Calculated properties

formula; space group; system; functional; remark; net magnetic moment μ [μB per atom]; measured
α-VSr2O4(001); -; 19.2 Å thick film; r2SCAN meta-GGA; -; 0.14; -
BiPbFe6; P-6m2, no. 187; -; DFT (PBE); -; 1.88; -
SbTiO3(11-20); R3m, no. 160; 5.6 Å thick film; DFT-LDA; -; 0.00; -
CuMnAl2(110); P4/mmm, no. 123; 8.0 Å thick film; WC; -; 0.67; -
FeSi; -; (10-10) film, about 7 Å thick, with Pb for the outermost Si; DFT (PBE); -; 0.64; -
VRh2Sn; I4/mmm; (100) surface, 4.0 Å film; r2SCAN meta-GGA; -; 0.11; -
VNbTi2O8; Immm, no. 71; -; DFT (PBEsol); -; 0.17; -
PdCoMn2(110); P4/mmm, no. 123; 4.1 Å thick film; r2SCAN meta-GGA; -; 2.48; -
Co3Mn(110); P4/mmm, no. 123; 3.9 Å thick film; DFT (PBEsol); -; 2.19; -
FeSb2 (iron diantimonide); -; (001) slab, ca. 8 Å thick; r2SCAN meta-GGA; -; 0.68; -
Al3Ru2; -; (001) slab, ≈14 Å thick, Al → Co substitution at the outermost Al sites; DFT (PBEsol); -; 0.48; -
MnFePtNi9; P4mm; -; DFT (PBE); -; 1.02; -
SnNiBr6; R3, no. 146; 2D form, 1 layer thick; PW91; -; 0.25; -
NiCoHfSi2; I-4m2, no. 119; -; WC; -; 0.00; -
VNbO4; I-4m2; (100) surface, 5.8 Å film; DFT (PBEsol); -; 0.24; -
CdMnTe2; R3m; (11-20) surface, 6.9 Å film; DFT (PBE); not the ground state; 1.25; -
Cu2NiPt(010); C2/m, no. 12; 3.9 Å thick film; DFT (PBEsol); -; 0.25; -
brezinaite (Cr3S4); -; (001) surface plane, 10.8 Å thick film; PW91; -; 1.15; -
orthorhombic manganese phosphide(001); -; 8.8 Å thick film; DFT (PBE); -; 0.89; -
Co (cobalt); Fm-3m, no. 225; -; DFT (PBE); -; 1.66; saturation moment per atom = 1.7 μB (close-packed cubic)
Mn6MgGe6; P6/mmm, no. 191; -; DFT-LDA; -; 0.85; saturation moment per atom = 0.9385 μB (polycrystal, in a saturating field, 5 K, magnetisation at 9 T)
Sc; -; (111) film, about 8 Å thick, with Ti for the outermost Sc; DFT (PBE); -; 1.31; -
GaMnNi2(100); I4/mmm, no. 139; 3.7 Å thick film; DFT-LDA; -; 1.14; -
AuNiMn2(110); P4/mmm, no. 123; 8.3 Å thick film; DFT (PBE); -; 2.14; -